1. lead zinc tungstate in I4/m, tetragonal: rSCAN mean electron mass 1.44 m_e
2. Pt3In2 in P63/mmc, hexagonal: PBEsol volume 18.5 Å³/atom
3. Ta2Pt in I4/mmm: PBEsol volume 16.6 Å³/atom
4. Mg2MnIBr5 in Cm, monoclinic, AFM, alternating (010) planes: vdW-DF2 (remark: doubtful: it includes the strain energy of another functional's geometry) energy relative to the ferromagnetic start -3.88 meV per Mn atom
5. TiCoGe in P63/mmc, hexagonal: MACE-MPA-0 (machine-learned potential) shear modulus (Hill average) 60.13 GPa, Young's modulus (Hill average) 161.6 GPa, energy relative to the P-62m structure 45.12 meV/atom, Poisson's ratio (Hill average) 0.344, longitudinal speed of sound in a polycrystal 5.888 km/s, transverse speed of sound in a polycrystal 2.874 km/s
6. zinc orthosilicate phase II: vdW-DF-cx volume 11.3 Å³/atom; vs experiment: Zn2SiO4 (R-3): volume = 12.52 Å³/atom (diffraction)
7. Sn2Zn5S7 in R3m, rhombohedral: HSE06 volume 22.8 Å³/atom
8. Ba2SrCl6 in P-62m, hexagonal, same cell size and shape as Ba2SrBr6: r²SCAN elastic constant C44 9.02 GPa
9. manganese silicon nitride in P63/mmc, hexagonal: r²SCAN (remark: not the ground state) density of states within about 0.2 eV of the Fermi level 0.109 states/eV per atom, spin polarisation near the Fermi level 91.12 %, shear modulus (Hill average) 152.2 GPa, Young's modulus (Hill average) 370.7 GPa, elastic constant C11 328.9 GPa, elastic constant C12 85.36 GPa
10. Ta5Al in Cmmm, orthorhombic, [010] axis strained uniaxially by +0.75%: MACE-MPA-0 (machine-learned potential) energy relative to the unstrained cell 0.484 meV/atom, uniaxial stress, positive in tension 1.178 GPa
11. YCo2NiGa4 in R-3m, -1.5% uniaxial strain along [0001]: PBEsol volume 14.5 Å³/atom
12. FeCoNi6B4 in Amm2, orthorhombic, under 8 GPa pressure: r²SCAN lattice constant a 4.128 Å, lattice constant b 7.042 Å, lattice constant c 6.935 Å, density 8.404 g/cm³, mean distance to the nearest neighbour 2.081 Å, shortest distance from B to its first shell of neighbours 2.024 Å
13. UIr2Ge2 in I4/mmm, tetragonal: CHGNet 0.3.0 (machine-learned potential) (remark: not the ground state) lowest optical phonon at the zone centre (negative if imaginary) 19.46 cm⁻¹
14. Sr2Ca2Sb2Se in I4/mmm: TPSSh calculated band gap 1.27 eV
15. PdCo2Sn4 in C2/m, -0.8% biaxial strain in the (100) plane: HISS density of states within about 0.2 eV of the Fermi level 0.337 states/eV per atom, energy relative to the unstrained cell 1.623 meV/atom, mean in-plane stress, positive in tension -1.718 GPa
16. TaHf7N4 in P3m1: MACE-MPA-0 (machine-learned potential) (remark: without LO-TO splitting) top optical phonon 462 cm-1